First-principles data

Within PET-MAD-S 1.6+D3(BJ) (machine-learned potential), monoclinic NbTaO₅ [Pm] (at 3 GPa) is found to have a mean atomic volume of 13.5 A^3/atom. Within Stillinger-Weber (force field), Zn2SSe [P3m1] is found to have a mean atomic volume of 21.4 A^3/atom. monoclinic SnGe₂Si₃N₈ [Pm] was studied in DFT-PBE, where its mean atomic volume equals 12.2 A^3/atom. tetragonal PbCdSe₂ [P4mm] (at 4 GPa) was studied in rVV10, where its mean atomic volume equals 25.7 A^3/atom. monoclinic AlIn₃Sb₄ [Pm] (+1% uniaxial strain along [100]) was studied in SevenNet-l3i5 (machine-learned potential), where its mean atomic volume equals 35.0 A^3/atom. Fe4Co2PtNi [C2/m] was studied in EAM (force field), where its mean atomic volume equals 11.5 A^3/atom. Within DFT-PBEsol, TaGe [P63/mmc] is found to have a mean atomic volume of 21.6 A^3/atom. Within SevenNet-l3i5+D3(BJ) (machine-learned potential), KNbCl6 [F-43m] (+1.6% biaxial strain in the (001) plane) is found to have a mean atomic volume of 30.2 A^3/atom. cubic barium stannate [Pm3̄m] (started as Pm-3m) was studied in MACE-MPA-0 (machine-learned potential), where its mean atomic volume equals 14.6 A^3/atom. Experimentally, BaSnO3 (Pm-3m) has a volume of 13.87 Å³/atom (diffraction). Within DFT (LDA), monoclinic In₄S₃Te₃ [C2/m] is found to have a mean atomic volume of 26.4 A^3/atom. SnSiO4 [Cmmm] (-0.5% biaxial strain in the (001) plane) was studied in rigid-ion Morse (force field), where its mean atomic volume equals 10.0 A^3/atom. trigonal PdTeSe [P3m1] was studied in DFT (LDA), where its mean atomic volume equals 21.0 A^3/atom. tetragonal AgMo [P4/mmm] (+2.4% biaxial strain in the (001) plane) was studied in AM05, where its mean atomic volume equals 16.1 A^3/atom. Within PBE+D3(BJ), monoclinic PtZrS₄ [P2/c] (at 2 GPa) is found to have a mean atomic volume of 19.1 A^3/atom. Within PBE+D3(BJ), CdIn2Se4 [P-42m] (-2.4% uniaxial strain along [100]) is found to have a mean atomic volume of 28.6 A^3/atom. L21 SnFeRu₂ (+1.2% biaxial strain in the (001) plane) was studied in SevenNet-l3i5 (machine-learned potential), where its mean atomic volume equals 14.8 A^3/atom. Measurements on unstrained SnFeRu2 (Fm-3m) find a volume of 14.91 Å³/atom (diffraction).